| formula | space group | experimental value | method | result |
|---|---|---|---|---|
| L21 GaNi2Ti | - | - | r2SCAN0 | spin contribution to the Ni magnetic moment 0.37 μ_B; spin contribution to the Ti magnetic moment 0.30 μ_B |
| Cu2La | P6/mmm | volume 20.76 Å³/atom (diffraction) | optB88-vdW | volume per atom 20.8 Å3/atom |